Computed values

Bi1 Hf1 Ru1 (P-62m), at p = 2 GPa
functional: PBEsol
volume: 19.2 Å³/atom

As1 Cd2 Cl1 (R-3m), at p = 4 GPa
functional: PET-OMat-S (machine-learned potential)
volume: 22.7 Å³/atom

O4 Ti1 V1 (I-4m2), F222 starting geometry
functional: PET-OMat-S (machine-learned potential)
volume: 11.6 Å³/atom

In2Al3NP4 (Cm)
functional: MACE-MPA-0 (machine-learned potential)
volume: 20.1 Å³/atom

Fe2 Lu1 Si6 V4 (Immm)
functional: PBE
volume: 13.9 Å³/atom

Hg1 S1 Se1 Zn1 (Pmm2)
functional: MACE-MPA-0 (machine-learned potential)
volume: 25.2 Å³/atom

Ta2 W3 (Fmmm), (010) biaxial strain, ε = -1.2%
functional: SevenNet-0 (machine-learned potential)
volume: 16.8 Å³/atom

Na1 Nd1 O6 Zr2 (Fm-3m), at p = 20 GPa
functional: PBE
volume: 12.8 Å³/atom

Ag3 Co3 Sn2 (P4mm)
functional: SevenNet-0 (machine-learned potential)
volume: 16.4 Å³/atom

Hf2TiN2O (I4/mmm), at 4 GPa
functional: PET-OMat-S (machine-learned potential)
volume: 11.0 Å³/atom

wurtzite ZnTe, ε_[0001] = -3%, uniaxial
functional: PBE
volume: 28.9 Å³/atom
lab value: unstrained ZnTe (P63mc): volume = 27.59 Å³/atom (diffraction)

As2 Ga1 In2 N1 (P3m1)
functional: PBE
volume: 23.4 Å³/atom